First-principles data

Sr4SnO5 (space group Cm, #8) by DFT-r2SCAN => volume per atom 17.2 Å^3/atom
2H-YCuO2 (space group P6_3/mmc, #194) by r2SCAN+U => volume per atom 15.3 Å^3/atom
MgTi2Au (space group P4/nmm) by DFT-r2SCAN => volume per atom 18.0 Å^3/atom
MgZn2Be2Te5 (space group P2_1, #4) by r2SCAN+rVV10 => volume per atom 26.6 Å^3/atom
YPdRuO5 (space group Pnma, #62) by DFT-r2SCAN => volume per atom 12.8 Å^3/atom
AuZn2Bi (space group P2_1/m, #11) by r2SCAN+rVV10 => volume per atom 20.4 Å^3/atom
HfFe3Ag2As4 (space group R-3m, #166) by r2SCAN+rVV10 => volume per atom 17.4 Å^3/atom
Ta2Zn4N (space group P312, #149) by DFT-r2SCAN => volume per atom 13.6 Å^3/atom
Fe8Ni12Al3B6 (space group Fm-3m, #225) by DFT-r2SCAN => volume per atom 10.1 Å^3/atom
Sc3AlTe6 (space group Cm), no spin by r2SCAN+rVV10 => volume per atom 30.6 Å^3/atom
KLiMn5Cu2As5 (space group P4/nmm, #129) by DFT-r2SCAN => volume per atom 19.3 Å^3/atom
La6NbNi (space group Pmma, #51) by DFT-r2SCAN => volume per atom 32.5 Å^3/atom
bismuth orthoniobate (BiNbO4) (space group P2_1/c, #14) by r2SCAN+rVV10 => volume per atom 14.0 Å^3/atom; vs experimental value: BiNbO4 (P-1): volume 13.55 Å³/atom (diffraction)
LaMn6Te8 (space group Fm-3m) by DFT-r2SCAN => volume per atom 27.1 Å^3/atom
Fe2AlSn (space group P-3m1, #164) by DFT-r2SCAN => volume per atom 16.1 Å^3/atom
BaHg2(AsO4)2 (space group C2/m) by DFT-r2SCAN => volume per atom 16.7 Å^3/atom
L10-ordered FeAu by DFT-r2SCAN => volume per atom 15.1 Å^3/atom
Y2Sc3Ni3 (space group P4mm) by DFT-r2SCAN => volume per atom 19.7 Å^3/atom
BeInAl2SiN5 (space group P2_1, #4) by DFT-HSE06 => volume per atom 10.3 Å^3/atom
Ga2SiTe5 (space group Pmmn, #59) by r2SCAN+rVV10 => volume per atom 32.4 Å^3/atom
Mn2TiTcO6 (space group Pc, #7) by r2SCAN+U => volume per atom 10.9 Å^3/atom
NaSc5Ti2VN9 (space group P3m1, #156) by DFT-r2SCAN => volume per atom 10.8 Å^3/atom
Fe3AsO6 (space group R3) by r2SCAN+U => volume per atom 13.6 Å^3/atom
AgMo2AsS3 (space group Pm) by r2SCAN+rVV10 => volume per atom 20.2 Å^3/atom